First-principles data

According to HSEsol, GdScO3 (Pnma) (remark: in its own antiferromagnetic order) has a total magnetic moment per atom of 0.00 μ_B/atom.

According to PBE, orthorhombic CdEuGeSe4 (Ama2) has a Eu spin magnetic moment ms of 6.80 Bohr magnetons.

At the vdW-DF-cx level, CeS (Fm-3m) shows a total magnetic moment per atom of 0.00 μ_B/atom.

According to HSE06+D3, scheelite-type SrMoO4 (I41/a) has a T_Debye of 382 K. Experimentally, it has a Debye temperature of 252 K (scheelite, from elastic constants).

According to optB88-vdW, brownmillerite-type Co2Sr2O5 (Ima2) has a total magnetic moment per atom of 0.13 μ_B/atom.

According to r2SCAN0, A15 V3Sn (Pm-3n) has a unit-cell parameter a of 5.116 angstrom. Experiment gives it a = 4.96 Å (X-ray diffraction).

At the revTPSS level, w-InN shows a computed bandgap energy of 0.00 eV. In experiments on InN (P63mc), the band gap is 0.67 eV (wurtzite, 300 K).

According to vdW-DF2, AlB2-type MgB2 has a cell volume per atom of 9.8 Å³ per atom. When MgB2 (P6/mmm) is measured, the volume is 9.68 Å³/atom (diffraction).

According to r2SCAN+D3, tetragonal Cu3Ba2O4Cl2 (I4/mmm) has a unit-cell parameter a of 5.490 angstrom and a lattice constant c of 13.857 angstrom. As measured, it has a = 5.517, c = 13.808 Å (diffraction).

According to vdW-DF2, Heusler LiPd2Ge (Fm-3m) has a longitudinal elastic wave velocity of 3.67 km/s, a vT of 1.44 km/s and a T_Debye of 178 K. As measured, LiPd2Ge (Fm-3m) has a Debye temperature of 244 K (from the heat capacity's T³ term, on a polycrystal).

According to r2SCAN+D3, cubic Laves phase Al2Lu (Fd-3m) has a cell volume per atom of 18.7 Å³ per atom.

At the HSE06, corrected for spin-orbit coupling level, yellow-phase SnCsI3 shows a formation energy from the elements of -1.01 eV/atom.

According to PBE, rock-salt NaF (Fm-3m) has a formation energy from the elements of -2.71 eV/atom. Experiment gives it a formation enthalpy of -574 kJ/mol (298 K).

According to PBEsol, NaCl-type TmTe (explicit 4f valence electrons) (remark: the same as without the splitting, since it is a metal in PBEsol) has a highest Γ-point phonon frequency including LO-TO splitting of 133 cm^-1. In experiments on it, the zone-centre LO phonon is 146 cm⁻¹ (IR reflectivity).

According to vdW-DF2, Na2CdSnS4 (C2) has a cell volume per atom of 28.7 Å³ per atom.

According to r2SCAN0, rhombohedral Cr2S3O12 (R-3) (remark: in its own antiferromagnetic order) has a total magnetic moment per atom of 0.00 μ_B/atom.